Simulation summary

Q: What does non-SCC DFTB (tight binding) give for β-quartz silica (+3.6% shear strain between [0001] and [11-20])?
A: The energy relative to the unstrained cell is 0.628 meV/atom and the shear stress is 0.865 GPa.

Task: estimate the DFT (PBEsol) result for tin nitride (Sn3N4) [#159] (-2.4% uniaxial strain along [1-100]).
Answer: volume 16.8 Å³/atom

Task: estimate the DFT (r2SCAN) result for niobium diselenide (NbSe2) [#88].
Answer: density of states within about 0.4 eV of the Fermi level 0.363 states/eV per atom

Q: What does DFT (PBEsol) give for Ga4SbAs2P [#111] (on the lattice of Al4SbAs2P)?
A: The mean distance to the nearest neighbour is 2.450 Å and the mean distance from the Ga site to its 4 nearest neighbours is 2.488 Å.

Task: estimate the DFT (PBEsol) result for Heusler TiCo2Sn [#225].
Answer: density of states within about 0.2 eV of the Fermi level 0.450 states/eV per atom, mean Fermi velocity 2.597 10⁵ m/s, spin polarisation near the Fermi level 26.43 % and largest spin moment on one atom 0.983 μB
As measured, it has an ordered moment of 1.03 μB (for Co, Moment per Co).

Task: estimate the DFT (PBEsol) result for Mg2GeSiO6 [Cc] (+3% shear strain between [100] and [010]).
Answer: electron effective mass 0.43 m_e

Task: estimate the DFT (PBE) result for GeSi4C4Sn [#156] (+0.8% biaxial strain in the (11-20) plane).
Answer: volume 13.6 Å³/atom

Q: What does rSCAN give for a sheet of ordered In0.5Ga0.5S (remark: doubtful)?
A: The ionization potential is 6.51 eV.